First-principles data

| Formula | Symmetry | Case | Theory | Remark | Result | measured |
|---|---|---|---|---|---|---|
| wurtzite gallium(III) arsenide | - | Pb_Ga, on 1 of 24 sublattice sites | DFT (PBEsol) | doubtful | substitution energy 1.65 eV | - |
| (010)-oriented monoclinic Ag₃Cl₅Na₂ surface | C2/m | slab thickness = 5.9 Å | PBE+D3 | - | ionization potential 5.11 eV | - |
| (010)-oriented monoclinic CNNbTi surface | C2/m | slab thickness = 7.7 Å | r2SCAN+rVV10 | - | work function 3.54 eV | - |
| monoclinic ordered AlAs₀.₅P₀.₅ | Cm | - | GFN1-xTB (tight binding) | - | volume 21.4 Å³/atom | - |
| α-Ga2O3 | R-3c | neutral Ga vacancy, 40-atom cell | DFT (PBE) | - | mean outward shift of the defect site's first shell of neighbours 0.174 Å; largest shift of a host atom 0.290 Å | - |
| cristobalite-type BAsO4 | I-4 | (100) surface, 4.6 Å film | DFT (r2SCAN) | - | ionization potential 6.77 eV | - |
| (101)-oriented φ-AgIn₂ surface | - | slab thickness = 11.2 Å | PET-MAD-S 1.6 (machine-learned potential) | - | surface energy 0.56 J/m2 | - |
| PbO-type iron(II) telluride | - | isolated sheet, 4-layer-thick film | DFT (LDA) | - | magnetic moment 0.97 μB/atom | - |
| fluorite CdF2 | Fm-3m | - | DFT (PBEsol) | - | volume 13.2 Å³/atom | volume = 13.03 Å³/atom (diffraction) |
| zinc-blende InSb | F-43m | Pb substituting for In, 1 in 16 | PBE+D3(BJ) | doubtful: it includes the strain energy of another functional's geometry | substitution energy 0.70 eV | - |
| hexagonal Au₅Ba | P6/mmm | neutral V_Au (6-fold site), 36-atom supercell | DFT (r2SCAN) | - | density of states within about 0.4 eV of the Fermi level 0.380 states/eV per atom | - |
| (112̄0)-oriented hexagonal AgCd surface | P6̄m2 | slab thickness = 6.0 Å | PBE+D3 | doubtful | density of states within about 0.2 eV of the Fermi level 0.318 states/eV per atom | - |
| orthorhombic HfNTi | Cmmm | - | DFT (r2SCAN) | - | formation energy -1.44 eV/atom | - |
| GeSiO4 | P21212 | (010) surface, 7.0 Å film | DFT (PBEsol) | - | calculated smallest direct gap 2.598 eV | - |
| Ru2CoAl3 | Cmmm | (100) surface, 4.1 Å film | DFT (PBEsol) | - | work function 4.71 eV | - |
| cubic BZO | - | neutral V_O, 35-atom host supercell, chemical potentials taken from the elemental phases | DFT (PBE) | - | formation energy 6.48 eV | - |